DFT results

PBEsol+SOC predicts that Fr$_{2}$CuCl$_{5}$ (P4/mmm) has a density of states N(E) averaged over approximately E$_{F}$ ± 0.2 eV of 0.521 states/eV per atom, a largest on-site spin moment of 0.294 μ_B and a maximum absolute local orbital moment of 0.033 μ_B.

DFT-r2SCAN predicts that Sr$_{2}$PdPtH$_{8}$ (C2/m) has a static k value of 11.

DFT-r2SCAN gives Ta$_{2}$Nb$_{3}$CN$_{4}$ (P3m1) a D$_{calc}$ of 10.75 g/cm3, a mean distance to the closest neighbouring atom of 2.217 Å, an a-axis length of 2.966 Å, a lattice parameter c of 14.37 Å and an average distance from the Nb site to its 6 nearest neighbors of 2.243 Å.

DFT-PBEsol gives Ni$_{3}$In$_{2}$Te$_{2}$ (R$\bar{3}$m) a lowest optical-branch frequency at the BZ center (negative for an imaginary mode) of -28.98 cm-1.

DFT-HSE06 gives LaRuBiO$_{6}$ (P312) (remark: doubtful) a hole effective mass m$_{h}$* harmonically averaged over directions of 2.096 m_0.

Measurements on ZnS (8-layer polytype, P63mc) at ambient pressure find a volume of 19.71 Å³/atom (diffraction). Stillinger-Weber (force field) gives 8H-ZnS (P63mc) (at 3 GPa) a V/N of 19 Å^3/atom.

DFT-HSE06 gives Sr$_{2}$MnO$_{3}$ (Immm) a V/N of 15 Å^3/atom.

DFT-PBEsol gives Ba2SrB2O6 (R-3m) a bulk modulus B$_{0}$ of 83 GPa.

GFN1-xTB (tight binding) predicts that Sn$_{3}$Si$_{7}$ (I$\bar{4}$m2) (-1.5% biaxial strain in the (001) plane) has a V/N of 25 Å^3/atom.

DFT-PBEsol gives NiCu$_{7}$ (Fm$\bar{3}$m) a lowest optical-branch frequency at the BZ center (negative for an imaginary mode) of 124.4 cm-1, an electron-phonon interaction constant lambda of 0.089 and an electronic MFP λ$_{e}$ (T = 300 K) of 38.81 nm.

HISS gives ScIrGa$_{2}$ (Cmcm) (at 4.5 GPa) a V/N of 16 Å^3/atom.

DFT (LDA) predicts that Ba$_{2}$TiPbO$_{6}$ (Fm$\bar{3}$m) (remark: doubtful: it includes the strain energy of another functional's geometry) has an E$_{f}$ of -2.8 eV/atom.

DFT-PBEsol predicts that Co$_{6}$N (P$\bar{3}$1m) has an E$_{f}$ of 0.0 eV/atom.

PET-MAD-S 1.6 (machine-learned potential) predicts that Cs2LiRhF6 (P-3m1) has an E$_{f}$ of -2.7 eV/atom.

WC gives KNaMg$_{2}$As$_{2}$ (P4mm) (remark: doubtful) a hole effective mass m$_{h}$* harmonically averaged over directions of 0.297 m_0.

SOGGA11 gives Ta$_{2}$HfW$_{3}$ (Cmmm) a V/N of 18 Å^3/atom.

DFT-PBEsol predicts that Na$_{2}$Li$_{2}$ZrO$_{4}$ (C2/m) has a V/N of 12 Å^3/atom.

DFT-r2SCAN gives SiGe (I2$_{1}$2$_{1}$2$_{1}$) a V/N of 21 Å^3/atom.

Stillinger-Weber (force field) predicts that Zn$_{3}$Se$_{2}$Te (Pmm2) has a bulk modulus B$_{0}$ of 74 GPa.

DFT-PBEsol predicts that BaSrCo$_{3}$O$_{5}$ (Amm2) has an E$_{f}$ of -1.6 eV/atom.

DFT-HSE06 gives hexagonal WSi2 (P6222) (-0.5% uniaxial strain along [1-100]) a calculated minimum direct band gap of 1.155 eV.

PET-MAD-S 1.6+D3(BJ) (machine-learned potential) gives YTeBr (Pmmn) (-1% biaxial strain in the (001) plane) a lowest optical-branch frequency at the BZ center (negative for an imaginary mode) of 43.09 cm-1.

vdW-DF2 predicts that hcp Al (P63/mmc) (-1.6% uniaxial strain along [0001]) has a lowest optical-branch frequency at the BZ center (negative for an imaginary mode) of 124.7 cm-1.

DFT-r2SCAN gives TlHfS$_{2}$Cl (P2$_{1}$/m) (-3% uniaxial strain along [010]) a V/N of 26 Å^3/atom.